formula & space group & case & functional & result & lab value \\
\hline
CsB$_4$H & I4/mmm & - & r2SCAN+rVV10 & volume 13.3 Å³/atom & - \\
(10$\bar{1}$7) CsNdSe$_2$ surface & R$\bar{3}$m & - & r2SCAN+rVV10 & surface energy 0.47 J/m2 & - \\
Ba$_4$Sc$_{14}$Zr$_7$C$_{14}$ & P$\bar{3}$ & - & DFT (r2SCAN) & formation energy -0.63 eV/atom & - \\
Ta$_2$Nb$_2$Si$_2$C$_3$ & P6$_3$/mmc & - & DFT (r2SCAN) & mean surface energy of the equilibrium shape 1.49 J/m²; share of the equilibrium shape on its main form of face 64 %; flatness of the equilibrium shape 1.04; elongation of the equilibrium shape 1; sphericity of the equilibrium shape 0.84; formation energy of a 5 nm particle -0.331 eV per atom & - \\
Zn$_7$HfTaO$_4$N$_5$ & Cc & - & DFT (r2SCAN) & bulk modulus 137 GPa & - \\
(1 0 0) double perovskite Ba$_2$YReO$_6$ surface & - & - & DFT (r2SCAN) & adsorption energy of whole H2 in r2SCAN -0.18 eV & - \\
LiTlCa$_2$O$_4$ & I4/mmm & - & r2SCAN+rVV10 & density 5.73 g/cm³; energy above competing phases 30 meV/atom; cohesive energy 4.75 eV/atom & - \\
CsTi$_2$W$_7$Si$_{18}$N$_{36}$ & P$\bar{6}$m2 & - & DFT (r2SCAN) & net magnetic moment 0.02 μB/atom & - \\
Sr$_3$LaSbTe$_3$ & P4/mmm & neutral vacant Te site, Te-rich chemical potentials & r2SCAN+rVV10 & formation energy 3.89 eV & - \\
GaTaO4 & Pbcn & - & DFT (r2SCAN) & bulk modulus 252 GPa & - \\
(1 1 0) La$_4$Pt$_6$O$_{19}$ surface & I23 & - & DFT (r2SCAN) & surface energy 1.50 J/m2 & - \\
MgPS3F & R-3 & - & r2SCAN+rVV10 & theoretical band gap 2.98 eV & - \\
Mg$_{11}$Zn$_4$TiS$_{16}$ & Fmm2 & - & DFT (r2SCAN) & bulk modulus 82 GPa & - \\
TaO & Pm-3m & - & DFT-PBEsol & volume 12.3 Å³/atom & TaO (Fm-3m): volume = 10.50 Å³/atom (diffraction) \\
Ta3Au2C2 & R-3m & (0001) surface & DFT (r2SCAN) & surface energy 1.14 J/m2 & - \\
Hf$_2$Bi & I4/mmm & - & DFT (r2SCAN) & shear modulus 60 GPa; Young's modulus 152 GPa & - \\